Computed values

LaBO3 in C2/c | r2SCAN | G-modulus 75 GPa | Young modulus 193 GPa
KZnBe3AsTe3 in P3m1 | r2SCAN | bulk modulus K 48 GPa
SnSi9 in I-4 | r2SCAN+rVV10 | bulk modulus K 91 GPa
Cs₂SnTe₄ in C2/m | r2SCAN+rVV10 | E_form -0.74 eV/atom
orthorhombic CaO₃Ti | r2SCAN | calculated minimum vertical gap between the valence and conduction bands 2.83 eV; vs lab value: smallest direct gap 3.5 eV (orthorhombic perovskite, Gamma-Gamma, approximate)
CdAs2 in I4122, As vacancy | a hydrogen-like model (on r2SCAN+rVV10's band mass) (remark: a hydrogen-like estimate) | DD-RSH-CAM energy separation between the deepest arsenic vacancy level and the closer band edge 0.01 eV | donor level below the CBM (DD-RSH-CAM) 0.01 eV
Ga16BiAs15 in P3m1 | r2SCANh | E_form -0.43 eV/atom
MnP-type NiSi, (001) facet, spin-paired calculation | r2SCAN | surface energy 1.91 J/m²
BiKPt in Cmcm | HSE06 | calculated bandgap energy 0.00 eV
LuCuSe2 in P2/m | r2SCAN | D_calc 7.39 g/cm3 | decomposition energy (negative if stable) 14 meV atom⁻¹ | cohesive energy per atom 4.67 eV/atom; vs lab value: LuCuSe2 (trigonal, P-3): density 7.35 g/cm³ (X-ray)
O₂₄Sr₈TeTi₆Zr in P1 | r2SCANh | magnetic moment per atom 0.00 μ_B/atom
Ca₄LaPd₃ in I4/mcm, (001) facet | r2SCAN | surface energy 0.53 J/m²
AsCdRb in P4/nmm | r2SCAN+rVV10 | D_calc 5.24 g/cm3 | decomposition energy (negative if stable) -97 meV atom⁻¹ | cohesive energy per atom 2.28 eV/atom
HI₅Mo₃O in C2/c, (101̄) facet | r2SCAN | surface energy 0.43 J/m²
AlCLi in P4/nmm, spin-paired calculation | r2SCAN | calculated bandgap energy 1.96 eV
AsCu₃Te₄ in I4̄2m | r2SCAN+rVV10 | D_calc 6.18 g/cm3 | decomposition energy (negative if stable) 13 meV atom⁻¹ | cohesive energy per atom 3.22 eV/atom | density of states at the Fermi energy 0.28 per eV per atom
Ni₄Pd₂₁Zr₇ in P6₃/mmc | r2SCAN | largest atom-resolved magnetic moment 1.33 Bohr magnetons | saturation magnetization 0.00 T | abs(P(E_F)) 0.00 % | E(lowest non-FM order) − E(FM) -13 meV per magnetic atom
AlBiTa₆ in P4/mmm | PBEsol | E_form -0.05 eV/atom
Cs₂Ir₅O₁₀ in P2₁/m | r2SCAN (remark: the magnetic order is undecided) | largest atom-resolved magnetic moment 0.04 Bohr magnetons | saturation magnetization 0.02 T | abs(P(E_F)) 14 % | E(lowest non-FM order) − E(FM) 0.0 meV per magnetic atom
NaCl-type MgSe, (100) facet | r2SCAN | E_vac − E_VBM 5.52 eV
ZrPt7 in Fm-3m | r2SCAN | cell volume per atom 15.8 Å3/atom
Dy₂GeMgO₆ in P2₁/c | HSE06 (remark: without LO-TO splitting) | highest Γ-point phonon frequency 702 cm-1
CsTeTl in P2₁/m | r2SCAN | magnetic moment per atom 0.00 μ_B/atom
As₄Cs₃NbZr in P2₁2₁2₁ | HSE06 | calculated bandgap energy 0.94 eV
Ag₄O₁₂Sn₃Zn₄ in R3m | HSE06 | cell volume per atom 13.8 Å3/atom
Sn3GeW4O16 in R3 | HSE06 | magnetic moment per atom 0.00 μ_B/atom
CaO₆SnTe in P312 | r2SCAN | bulk modulus K 107 GPa
orthorhombic NaO₃Ta in Pnma | HSE06 | cell volume per atom 11.8 Å3/atom; vs lab value: volume 12.54 Å³/atom (diffraction)
Bi₃Cu₄Ni₄Sb in Fm3̄m | r2SCAN | D_calc 10.30 g/cm3 | decomposition energy (negative if stable) 69 meV atom⁻¹ | cohesive energy per atom 3.61 eV/atom | density of states at the Fermi energy 0.60 per eV per atom
GeTa₄Te₄ in Ibam, (310) facet | r2SCAN+rVV10 | surface energy 0.17 J/m²
AlI₁₂LiZr₆ in R3̄, (101̄1) facet | r2SCAN+rVV10 | surface energy 0.25 J/m²
AgGe₂Ti in P1̄ | r2SCAN | E_form -0.19 eV/atom